First-principles data

RaCo2ThO6 in P4/mmm (non-spin-polarized) was studied in r2SCAN, where its enthalpy of formation equals -2.4 eV atom⁻¹.

orthorhombic BiF3 was studied in r2SCAN, where its enthalpy of formation equals -2.6 eV atom⁻¹. In experiments on it, the formation enthalpy is -899.6 kJ/mol (solution calorimetry).

Within r2SCAN, Cs3RbO2 in R-3m is found to have an enthalpy of formation of -1.1 eV atom⁻¹.

Within r2SCAN+rVV10, Tl2Ag2ZrTe4 in C222 is found to have an enthalpy of formation of -0.5 eV atom⁻¹.

CuFeO2 in I-42d was studied in r2SCAN, where its enthalpy of formation equals -1.2 eV atom⁻¹. As measured, CuFeO2 (hexagonal) has a formation enthalpy of -513 kJ/mol (298 K).

Within r2SCAN, Fe2VS3 in C2/c is found to have an enthalpy of formation of -0.7 eV atom⁻¹.

Within r2SCAN+D3, CdZnTe2 in R3m is found to have an enthalpy of formation of -0.5 eV atom⁻¹.

Ca2FeNbO6 in R3 was studied in r2SCAN+U, where its enthalpy of formation equals -2.9 eV atom⁻¹.